Calculated properties

* CaCdZn2S4 in Amm2, +1.5% uniaxial strain along [100], other dimensions held: r²SCAN lowest zone-centre optic mode frequency (negative when imaginary) 51.00 cm^-1, one-third of the trace of the high-frequency dielectric tensor 5.013, static refractive index n(0) averaged over directions 2.239
* Al<sub>3</sub>Ga<sub>2</sub>P<sub>4</sub>As in Imm2: r2SCAN+D4 (remark: doubtful) m<sub>e</sub>* 0.37 m_e
* KO in P-62m: r²SCAN computed VBM–CBM gap 2.75 eV
* GaBPSb in I212121: LDA average volume per atom 18.3 Å^3/atom
* Zn<sub>3</sub>Au<sub>2</sub>CuPd<sub>6</sub> in Cmmm: HSE (remark: without LO-TO splitting) highest-frequency Γ mode without LO–TO splitting 215 cm^-1
* NiZrGe<sub>2</sub> in P4/nmm: HSE average volume per atom 16.1 Å^3/atom
* CoNiFe in Imm2: GAM total magnetic moment per atom 1.76 Bohr magnetons per atom [experiment: Fe0.3333Co0.3333Ni0.3333 (alloy, Fm-3m): saturation moment per atom 1.7 μB (5 K, SQUID magnetometry)]
* palladium(II) selenate (PdSeO<sub>4</sub>) in C2/c, uniaxially strained by +2.4% along [100]: HSE computed direct gap E<sub>g</sub>,dir 3.500 eV
* SiGeO<sub>4</sub> in I4<sub>1</sub>md: r²SCAN E<sub>f</sub> -2.32 eV atom⁻¹
* CdLiSb in P6<sub>3</sub>mc: PET-OMat-S (machine-learned potential) lowest zone-centre optic mode frequency (negative when imaginary) 37.00 cm^-1
* V<sub>3</sub>HfC<sub>4</sub> in Pm-3m: GGA-PBEsol E<sub>f</sub> -0.50 eV atom⁻¹
* ZnPtMg<sub>2</sub>Sr in I4mm: HSE (remark: doubtful: it includes the strain energy of another functional's geometry) E<sub>f</sub> -0.52 eV atom⁻¹